Calculations on a nanosheet of MoReS₄ (Cm) (1 monolayer) with LDA yield a work function of 4.78 eV.

With PBE, we obtain for the (010) surface of HfPdSi (Pnma) (3.9 Å film) a work function of 4.39 eV.

With PBEsol, we obtain for the TiNb₃Ru₆Al₂ (10-10) surface (P-3m1) (film 7.5 angstroms in thickness) a work function of 4.10 eV.

Calculations on the CoNiAlAs (010) surface (Pmc2₁) (film 17.1 angstroms in thickness) with LDA yield a work function of 4.76 eV.

Calculations on the (11-20) surface of PtCu (P-6m2) (8.2 Å film) with PBE yield a work function of 4.95 eV.

Calculations on the CoNiCu (110) surface (Imm2) (film 10.1 angstroms in thickness) with optB88-vdW yield a work function of 5.06 eV.

With PBE, we obtain for the (100) surface of HfMoSi (Pnma) (10.4 Å film) a work function of 3.32 eV.

With r2SCAN+rVV10, we obtain for a nanosheet of tetragonal FeTe (P4/nmm) (1 monolayer) (remark: doubtful) a work function of 4.84 eV. Experimentally, FeTe (P4/nmm) has a work function of 4.43 eV (film, 10 layers, (001) face, UPS).

With PBE, we obtain for the RuCuAl₄ (100) surface (I422) (film 12.0 angstroms in thickness) a work function of 4.13 eV.

With LDA, we obtain for a thin (010)-oriented layer of Ti₂GaSi (film thickness ~10 Å, plane indexed on the ordered lattice, Al replacing the outermost Ga atoms) (remark: doubtful) a work function of 4.29 eV.

Calculations on the (010) surface of W2Mo (Fmmm) (11.1 Å film) with PBE yield a work function of 4.65 eV.

With RPBE, we obtain for the CdCoF₄ (010) surface (Cmmm) (film 3.5 angstroms in thickness) a work function of 4.73 eV.

Calculations on the (11-20) surface of α-MoB2 (P6/mmm) (9.1 Å film) with PBEsol yield a work function of 5.40 eV.

Calculations on the FeCoNi (100) surface (Imm2) (film 4.8 angstroms in thickness) with LDA yield a work function of 4.68 eV.

With PBEsol, we obtain for the HfZrN₂ (11-20) surface (P-6m2) (film 4.7 angstroms in thickness) a work function of 3.72 eV.

With r2SCAN, we obtain for the BaCa₅ (100) surface (C2/m) (film 9.8 angstroms in thickness) a work function of 2.83 eV.

With r2SCAN, we obtain for the Sc₂In₂AlN₅ (100) surface (C2/m) (film 18.3 angstroms in thickness) a work function of 5.18 eV.

With PBE, we obtain for the TiNbO₄ (100) surface (I-4m2) (film 3.9 angstroms in thickness) a work function of 3.99 eV.

Calculations on the HfZrN (100) surface (Pmn2₁) (film 8.2 angstroms in thickness) with PBE yield a work function of 3.18 eV.

With PBEsol, we obtain for the Co₂AgCu (010) surface (Cm) (film 3.9 angstroms in thickness) a work function of 4.45 eV.

With r2SCAN, we obtain for the FeB-type TiSi (001) surface (Pnma) (film 14.9 angstroms in thickness) a work function of 4.11 eV.

Calculations on a Sn substitutional on Bi (site 2 of 3) in a sheet of In₂SbBi (substitution level 1/6) with LDA (remark: doubtful) yield a work function of 4.88 eV.

With PBE, we obtain for a neutral Si antisite on the C site (site 2 of 3) in a sheet of PbSi₃C₃Sn (32 atoms per supercell) a work function of 4.12 eV.

Calculations on a nanosheet of 1T-TaSe₂ (3 layers thick) with rev-vdW-DF2 yield a work function of 4.98 eV. Measurements on TaSe2 (P63/mmc) find a work function of 5.5 eV (film, 4 layers, in-situ ultraviolet photoemission).